DFT (PBE) gives the CrB-type SrSi (001) surface in Cmcm (12.1 Å thick film) a work function of 2.85 eV.
DFT (PBEsol) predicts that a neutral missing Hg atom (v(Hg)) in zincblende HgS (32-atom supercell) has an average outward relaxation of the first-neighbor shell around the defect of -0.180 angstrom and a maximum change in position of a host atom of 0.180 angstrom.
DFT (PBEsol) gives a neutral Si-on-Ge antisite (next to 4 Si) in SnSi2Ge3 in P3m1 (24-atom cell, from the pure elements) an E_form of 0.04 eV.
DFT (PBE) predicts that the ordered Zr0.5Ti0.5Si (010) surface in Pmn21 (20.3 Å thick film) has a work function of 2.62 eV.
vdW-DF-cx gives the PtPdSi2 (100) surface in Pmn21 (7.1 Å thick film) a N(E) within ~0.4 eV of EF of 0.406 states/eV per atom.
DFT (PBEsol) gives Mg4AlSb in R-3m (remark: doubtful) a N(E) within ~0.4 eV of EF of 0.221 states/eV per atom.
r2SCAN meta-GGA gives Ti3PtSi4 in Pm a N(E) within ~0.4 eV of EF of 0.552 states/eV per atom.
Measurements on the (110) surface of ZnS (F-43m) find an ionisation energy of 7.5 eV ((110) face, photoemission). DFT (PBE) predicts that the zincblende ZnS (110) surface (13.3 Å thick film) has a VBM depth below vacuum of 6.01 eV.
r2SCAN meta-GGA predicts that Cr on the Nb site (Cr(Nb)) in SnNbS4 in P3m1 (1 of 4 replaced) (remark: doubtful: it includes the strain energy of another functional's geometry) has an energy of substitution of 0.76 eV.
revTPSS gives Si substituting for Al in Ag2Cu2Al in R3m (25% Si) a N(E) within ~0.4 eV of EF of 0.285 states/eV per atom.
PBE+D3(BJ) predicts that a 2D sheet of 2H-WSSe in P63mc (1L nanosheet) has a ⟨dNN⟩ of 2.456 angstrom, a thickness excluding van der Waals radii of 3.264 angstrom and an a of 3.222 angstrom.
DFT (PBEsol) gives In on the Ge site (In(Ge)) in GeSi2N4 in Cc (1 of 4 replaced) an a of 6.576 angstrom, a unit-cell edge length b of 9.465 angstrom, a unit-cell edge length c of 5.731 angstrom, an average of the 4 shortest interatomic distances from the doping site of 2.056 angstrom and a change in cell volume per atom of 3.335 %.